Computed values

Within DFT-r2SCAN, CsH2PO4 (P21/m, no. 11) is found to have a mean electronic relative permittivity of 2.337 and a long-wavelength refractive index (mean over directions) of 1.529. As measured, it has a refractive index of 1.524 (at 589 nm, greatest principal value, optical microscopy).
Within DFT-PBEsol, CdZnO2 (P3m1) (+2.4% biaxial strain in the (0001) plane, other dimensions held) is found to have an energy relative to the unstrained cell of 10.10 meV/atom and a mean in-plane stress, positive in tension of 5.189 GPa.
Within DFT-PBE, Zn2HgPSb (P4mm, no. 99) (remark: doubtful) is found to have a density of states within about 0.2 eV of the Fermi level of 0.342 states/eV per atom.
Within DFT-PBEsol, SnZrPb2O6 (I4/m, no. 87) is found to have a hole mass (harmonic mean over directions) of 0.813 m_e.
Within DFT-r2SCAN, TaYO4 (Cmmm, no. 65) is found to have an energy of formation of -3.45 eV/atom. When TaYO4 (M' monoclinic, P2/c) is measured, the formation enthalpy is -2067 kJ/mol (powder, 298 K, oxide melt solution calorimetry with literature oxide enthalpies).
Within GW (G0W0@PBEsol), ordered MgSn0.5Ge0.5O3 (R3, no. 146) (biaxially strained by +2% in the (11-20) plane) is found to have a calculated band gap of 3.65 eV.
Within DFT-HSE06, Ruddlesden–Popper TiLaKO4 (biaxially strained by -1.6% in the (001) plane) is found to have a calculated smallest direct gap of 4.262 eV. In the lab, unstrained TiLaKO4 (P4/nmm) shows a band gap of 4.09 eV (powder).
ordered In0.5Ga0.5P (P3m1, no. 156) (biaxially strained by -2.4% in the (0001) plane) was studied in DFT-PBEsol, where its energy relative to the unstrained cell equals 13.76 meV/atom and its mean in-plane stress, positive in tension equals -4.125 GPa.
AlZnCuAs2 (Pmmm, no. 47) was studied in DFT-PBE, where its volume equals 20.2 Å³/atom.
Nb5C6 (P63/mcm, no. 193) was studied in PET-OMat-S (machine-learned potential) (remark: without LO-TO splitting), where its top optical phonon equals 679 cm-1.
TaZr (Cmmm, no. 65) was studied in RPBE, where its bulk modulus equals 133 GPa.
Within DFT-PBEsol, a sheet of TaSe2 is found to have a work function of 4.71 eV.